{"formula": "orthorhombic Cr₂Fe", "sg": "Cmcm", "xc": "AM05", "remark": "doubtful: it includes the strain energy of another functional's geometry", "formation energy [eV per atom]": 0.08}
{"formula": "rhombohedral In₃Rh₄Sc", "sg": "R3̄m", "case": "+4.5% shear, axes [11̄00] and [0001]", "xc": "DFT-PBEsol", "energy relative to the unstrained cell [meV/atom]": 6.216, "shear stress [GPa]": 2.710}
{"formula": "cubic BaNdPt₄", "sg": "F4̄3m", "xc": "DFT (r2SCAN)", "formation energy [eV per atom]": -0.97}
{"formula": "YWN3", "sg": "C2/c", "case": "at 5 GPa", "xc": "DD-r2SCANH", "calculated smallest direct gap [eV]": 3.887}
{"formula": "orthorhombic Pb₃STe₂", "sg": "Immm", "case": "-1.5% (010) biaxial strain", "xc": "DFT (r2SCAN)", "volume [Å³ per atom]": 31.2}
{"formula": "tetragonal Au₅PbZn₄", "sg": "P4/mmm", "case": "lattice parameters set to Au₅Zn₄Ge values", "xc": "vdW-DF-cx", "density of states within about 0.2 eV of the Fermi level [states/eV per atom]": 0.256}
{"formula": "weberite-type La₃NbO₇", "sg": "Pnma", "case": "+1.2% (100) biaxial strain", "xc": "DFT-PBEsol", "remark": "doubtful", "mean electron effective mass [electron masses]": 1.50}
{"formula": "rhombohedral CNORb", "sg": "R3m", "case": "lattice parameters set to KNCO values", "xc": "vdW-DF2", "lowest optical phonon at the zone centre (negative if imaginary) [cm⁻¹]": 156.7}
{"formula": "orthorhombic FeZn₅Zr₆", "sg": "Immm", "xc": "hybrid DFT (HSE06)", "remark": "doubtful: it includes the strain energy of another functional's geometry", "formation energy [eV per atom]": -0.20}
{"formula": "brownmillerite Ba₂In₂O₅", "case": "-1% (001) biaxial strain", "xc": "PET-OMat-S (machine-learned potential)", "volume [Å³ per atom]": 17.5, "lab value": "unstrained Ba2In2O5 (Ima2): volume 16.97 Å³/atom (diffraction)"}
{"formula": "UAsS", "sg": "P4/nmm", "xc": "DFT-PBEsol", "volume [Å³ per atom]": 19.1, "lab value": "volume 20.41 Å³/atom (diffraction)"}
{"formula": "tetragonal F", "sg": "I4/m", "xc": "HSE06+D3", "calculated smallest direct gap [eV]": 6.667}
{"formula": "monoclinic IrNiPd₂Si₄", "sg": "Pm", "xc": "MACE-MPA-0 (machine-learned potential)", "lowest optical phonon at the zone centre (negative if imaginary) [cm⁻¹]": 87.05}
{"formula": "triclinic Br₂PdTe₆", "sg": "P1̄", "xc": "r2SCAN+rVV10", "volume [Å³ per atom]": 30.4}
{"formula": "monoclinic CN₅Zr₆", "sg": "C2/m", "case": "+1% uniaxial strain parallel to [010]", "xc": "revTPSS", "density of states within about 0.4 eV of the Fermi level [states/eV per atom]": 0.287}
{"formula": "tetragonal AgAl₃Ba₂In₄", "sg": "P4̄m2", "xc": "PET-OMat-S (machine-learned potential)", "bulk modulus [GPa]": 41}
{"formula": "monoclinic C₁₀H₁₀O₂S₂", "sg": "C2/c", "xc": "rVV10", "mean electron effective mass [electron masses]": 2.59}
{"formula": "orthorhombic BiSbSiZn", "sg": "I2₁2₁2₁", "xc": "DFT-PBEsol", "formation energy [eV per atom]": 0.16}
{"formula": "Zr6O3N", "sg": "R3", "xc": "DFT-PBEsol", "volume [Å³ per atom]": 14.1}
{"formula": "In4AlAs5", "sg": "Cm", "case": "+1.5% biaxial strain in the (100) plane", "xc": "hybrid DFT (HSE06)", "calculated smallest direct gap [eV]": 0.633, "energy relative to the unstrained cell [meV/atom]": 4.443, "mean in-plane stress, positive in tension [GPa]": 1.738}
{"formula": "tetragonal Al₃Ni₄W", "sg": "I4/mmm", "xc": "DFT-PBEsol", "volume [Å³ per atom]": 12.3}
{"formula": "tetragonal CHN", "case": "under 1 GPa", "xc": "HSE06+D3", "remark": "doubtful: two programs disagree under rVV10", "mean electron effective mass [electron masses]": 0.93}
{"formula": "LaNiAl", "sg": "P-62m", "case": "+2.4% biaxial strain in the (0001) plane", "xc": "DFT (r2SCAN)", "volume [Å³ per atom]": 20.4}
{"formula": "monoclinic Al₂Cl₂SSe", "sg": "Pm", "case": "+2.4% uniaxial strain parallel to [010]", "xc": "LDA (VWN)", "calculated smallest direct gap [eV]": 3.197}
{"formula": "monoclinic Ag₂GeHgSSe₃", "sg": "Cm", "xc": "hybrid DFT (HSE06)", "calculated smallest direct gap [eV]": 0.728}
{"formula": "trigonal GeSi₅Sn₆", "sg": "P3m1", "case": "-1.5% (112̄0) biaxial strain", "xc": "DFT-PBEsol", "energy relative to the unstrained cell [meV/atom]": 3.624, "mean in-plane stress, positive in tension [GPa]": -1.475}
{"formula": "rhombohedral Al₃As₂In₄P₅", "sg": "R3m", "case": "under 2 GPa", "xc": "hybrid DFT (HSE06)", "change in volume [%]": -2.529}
{"formula": "orthorhombic MnO₈Sn₂Ta", "sg": "Immm", "xc": "MACE-MPA-0 (machine-learned potential)", "bulk modulus [GPa]": 171}
{"formula": "triclinic C₈H₆F₃NO", "sg": "P1̄", "case": "under 3 GPa", "xc": "PET-OMat-S+D3(BJ) (machine-learned potential)", "volume [Å³ per atom]": 8.5, "lab value": "C8H6F3NO (P-1) at ambient pressure: volume 10.30 Å³/atom (150 K, diffraction)"}
{"formula": "cubic AgAlPtRu", "sg": "F4̄3m", "xc": "r2SCAN+SOC", "calculated band gap [eV]": 0.00}
{"formula": "tetragonal CGa₂LaOs₂", "sg": "P4/mmm", "xc": "hybrid DFT (HSE06)", "formation energy [eV per atom]": -0.35}
{"formula": "trigonal CoGe₄", "sg": "P3₁21", "xc": "SevenNet-0 (machine-learned potential)", "bulk modulus [GPa]": 90}